Computed values

Q: What does r2SCAN+rVV10 give for orthorhombic Sr2TmGaSe5 (space group Cmc21)?
A: The volume is 26 Å^3/atom.

Q: What does DFT-r2SCAN give for triclinic Y7Zr8RuN16 (space group P-1)?
A: The volume is 13 Å^3/atom.

Q: What does r2SCAN+rVV10 give for trigonal Tm3N2 (space group P-3m1)?
A: The volume is 17 Å^3/atom.

Task: estimate the DFT-r2SCAN result for tetragonal ScNi31 (space group I4/mmm).
Answer: volume 11 Å^3/atom

Q: What does HSE06+D3 give for chalcopyrite BeSnP2?
A: The volume is 19 Å^3/atom.

Q: What does DFT-r2SCAN give for hexagonal CaNdIn (space group P63/mmc)?
A: The volume is 31 Å^3/atom.

Q: What does DFT-r2SCAN give for tetragonal Ta2W3 (space group P4/nmm) (spin polarisation off)?
A: The volume is 17 Å^3/atom.

Q: What does DFT-r2SCAN give for tetragonal Fe2Co3 (space group I4/mmm)?
A: The volume is 11 Å^3/atom.

Q: What does DFT-r2SCAN give for orthorhombic Co2NiGe2 (space group Pmma)?
A: The volume is 12 Å^3/atom.

Task: estimate the DFT-HSE06 result for monoclinic ordered Sn0.5Ge0.5O2 (space group P21/c).
Answer: volume 11 Å^3/atom

Task: estimate the DFT-r2SCAN result for hexagonal BaGa12O19 (space group P63mc).
Answer: volume 10 Å^3/atom

Q: What does r2SCAN+rVV10 give for triclinic Ag16PdSn7Se16S8 (space group P1)?
A: The volume is 25 Å^3/atom.

Q: What does r2SCAN+rVV10 give for tetragonal Mg2CdZnO4 (space group I-42m)?
A: The volume is 13 Å^3/atom.

Q: What does r2SCANh give for orthorhombic Y3CoO6 (space group Cmc21)?
A: The volume is 13 Å^3/atom.

Task: estimate the DFT-r2SCAN result for cubic Sc3PbC (space group Pm-3m).
Answer: volume 19 Å^3/atom

Task: estimate the r2SCAN+rVV10 result for cubic Sc4C3 (space group Pm-3m).
Answer: volume 14 Å^3/atom

Task: estimate the DFT-r2SCAN result for rhombohedral CdAl4As4Se (space group R3m).
Answer: volume 24 Å^3/atom

Q: What does DFT-r2SCAN give for orthorhombic SrSbF5 (space group Pbcm)?
A: The volume is 15 Å^3/atom.
Experimentally, it has a volume of 15.55 Å³/atom (diffraction).

Q: What does DFT-r2SCAN give for grossular garnet Ca3Al2Si3O12?
A: The volume is 10 Å^3/atom.
In the lab, Ca3Al2Si3O12 (Ia-3d) shows a volume of 10.38 Å³/atom (205 K, diffraction).

Task: estimate the DFT-r2SCAN result for rhombohedral Fe8Co (space group R-3).
Answer: volume 12 Å^3/atom

Task: estimate the r2SCAN+rVV10 result for In4SbTe3 (space group I4/mmm).
Answer: volume 29 Å^3/atom

Task: estimate the DFT-r2SCAN result for Ba3Fe2O6 (space group I4/mmm).
Answer: volume 16 Å^3/atom

Task: estimate the r2SCAN+rVV10 result for PdRh2Nb4Se12 (space group C2/m).
Answer: volume 22 Å^3/atom

Task: estimate the r2SCAN+rVV10 result for PmCl3 (space group P63/mmc).
Answer: volume 32 Å^3/atom

Task: estimate the DFT-r2SCAN result for tetragonal Cu2GaBSe4 (space group I-4).
Answer: volume 19 Å^3/atom

Task: estimate the DFT-r2SCAN result for monoclinic Cu2CdGeTeS3 (space group Cm).
Answer: volume 22 Å^3/atom

Q: What does r2SCAN+D4 give for Ge2TeS (space group Pmc21)?
A: The volume is 25 Å^3/atom.

Q: What does DFT-r2SCAN give for rhombohedral SmAgO2 (space group R-3m)?
A: The volume is 18 Å^3/atom.

Q: What does r2SCAN+rVV10 give for rhombohedral ZnIn2SnO6 (space group R3)?
A: The volume is 12 Å^3/atom.

Task: estimate the r2SCAN+rVV10 result for rhombohedral NaGe3SbTe5 (space group R3m).
Answer: volume 28 Å^3/atom

Q: What does r2SCAN+rVV10 give for tetragonal Y5Rh2Bi (space group I4/mcm)?
A: The volume is 25 Å^3/atom.

Task: estimate the DFT-r2SCAN result for CsCl-type AgCd.
Answer: volume 19 Å^3/atom
As measured, AgCd (Pm-3m) has a volume of 18.46 Å³/atom (diffraction).